Computed values

crystal & symmetry & functional & remark & result & expt. \\
\hline
sphalerite-type cadmium selenide & - & HSE06+D3 & - & bulk modulus in HSE06 57 GPa; shear modulus in HSE06 15 GPa; Young's modulus in HSE06 42 GPa; mean sound speed 1.84 km/s; shear modulus of the softest plane and direction 8.3 GPa & CdSe (F-43m): Young's modulus 53 GPa (film, on GaSb (211)B substrate, nanoindentation); CdSe (P63mc): bulk modulus 53.2 GPa (ultrasonics), shear modulus 15.3 GPa, mean speed of sound 1.831 km/s (polycrystal, 295 K, ultrasonic pulse-echo) \\
orthorhombic ZrAsS & Immm & HSE06+D3 & - & bulk modulus in HSE06 122 GPa; shear modulus in HSE06 83 GPa; Young's modulus in HSE06 202 GPa; ratio of bulk to shear modulus 1.48; shear modulus of the softest plane and direction 58.9 GPa & - \\
rhombohedral Sb$_3$AsTe$_3$ & R3m & HSE06+D3 & relaxed again to a c axis 6% shorter than its try's & bulk modulus in HSE06 52 GPa; shear modulus in HSE06 36.7 GPa; Young's modulus in HSE06 89 GPa & - \\
orthorhombic Cd$_2$ZnSe$_3$ & Imm2 & HSE06+D3 & - & bulk modulus in HSE06 61 GPa; shear modulus in HSE06 19 GPa; Young's modulus in HSE06 52 GPa; mean sound speed 2.059 km/s; shear modulus of the softest plane and direction 10.7 GPa & - \\